We ran hybrid DFT (HSE06) on NaLiIn2Te4 (#82) and found that its calculated smallest direct gap is 2.171 eV.
When AgCuZnSiTeSe3 (#1) is calculated with DFT (r2SCAN), the CBM effective mass is 0.13 m_e.
We ran DFT (r2SCAN) on AuCu2SbS4 (#121) (-2% uniaxial strain along [001]) (remark: without LO-TO splitting) and found that its highest Γ-point phonon frequency is 323 cm^-1.
When Sc2AlIn (#225) is calculated with hybrid DFT (HSE06) (remark: without LO-TO splitting), the highest Γ-point phonon frequency is 248 cm^-1.
When Ga4Bi2AsSb (#156) is calculated with hybrid DFT (HSE06) (remark: without LO-TO splitting), the highest Γ-point phonon frequency is 244 cm^-1.
We ran r2SCAN+D4 on Cd2MgZn3S2Se4 (#1) and found that its CBM effective mass is 0.15 m_e.
When In5P2As3 (#119) is calculated with hybrid DFT (HSE06), the calculated band-gap energy is 0.72 eV. When In5P2As3 (alloy, F-43m) is measured, the band gap is 0.79 eV (film, 77 K, photoluminescence).
We ran PET-MAD-S 1.6 (machine-learned potential) on Nb4TiMo3 (#123) and found that its min. optical phonon freq. at Γ (imag. as negative) is 55.04 cm^-1.
When NbAl (#63) is calculated with PBEsol+DMFT, the largest screened d-shell local moment in the paramagnetic phase is 0.056 μB, the largest instantaneous d-shell moment m_inst is 1.747 μB and the quasiparticle mass enhancement factor m*/m_b is 1.113.
We ran rev-vdW-DF2 on Nb3Mo2Rh (#123) and found that its calculated band-gap energy is 0.00 eV.
When Sr2CAs2ClBr (Cm) is calculated with optB88-vdW, the E_f is -1.13 eV per atom.
We ran DFT-PBEsol on LaCuAl3 (#42) and found that its density of electronic states g(E) within roughly 0.4 eV on either side of the Fermi level is 0.310 states/eV per atom and its highest Γ-point phonon frequency of the simulation cell is 341.4 cm^-1.
When Li3YAs2 (#164) is calculated with DFT (r2SCAN), the volume is 17.4 Å³ per atom.
When CdB2GeO6 (#148) is calculated with HSE06+BSE, the BSE refractive index at 589 nm is 1.948.
We ran optPBE-vdW on RuPtAl2 (#123) and found that its Debye temperature from elastic constants is 434.1 K.
When InGaS2 (#160) (-3% biaxial strain in the (0001) plane, other dimensions held) is calculated with rev-vdW-DF2, the strain-induced change in total energy is 16.48 meV per atom and the mean in-plane normal stress in the tension-positive convention is -3.886 GPa.